r2SCAN meta-GGA gives Si$_{3}$S$_{4}$ [#19] a V/N of 25.5 Å^3/atom. r2SCAN meta-GGA predicts that YCu$_{2}$Si [#59] has a V/N of 16.8 Å^3/atom. r2SCAN meta-GGA gives Y$_{2}$Zn$_{2}$O$_{5}$ [#62] a V/N of 14.0 Å^3/atom. r2SCAN meta-GGA gives Y$_{2}$Ti$_{2}$Si$_{3}$ [#11] a V/N of 20.2 Å^3/atom. r2SCAN meta-GGA predicts that MnFeSn4 [P4/nbm] has a V/N of 20.1 Å^3/atom. r2SCAN meta-GGA predicts that Ti5NiN [Cmcm] has a V/N of 14.4 Å^3/atom. r2SCAN meta-GGA predicts that Cu2NbO3 [P4/nmm] has a V/N of 10.8 Å^3/atom. r2SCAN meta-GGA gives Mn$_{3}$Co$_{4}$Pd [#38] a V/N of 12.6 Å^3/atom. r2SCAN meta-GGA predicts that HfCrP [#62] has a V/N of 14.8 Å^3/atom. r2SCAN meta-GGA predicts that Sc$_{4}$AlN$_{5}$ [#36] has a V/N of 11.2 Å^3/atom. r2SCAN meta-GGA predicts that SrOs$_{2}$O$_{6}$ [#155] has a V/N of 12.6 Å^3/atom. r2SCAN meta-GGA gives antiperovskite Ca3BiN [Pm-3m] a V/N of 23.4 Å^3/atom. In the lab, it shows a volume of 23.36 Å³/atom (diffraction).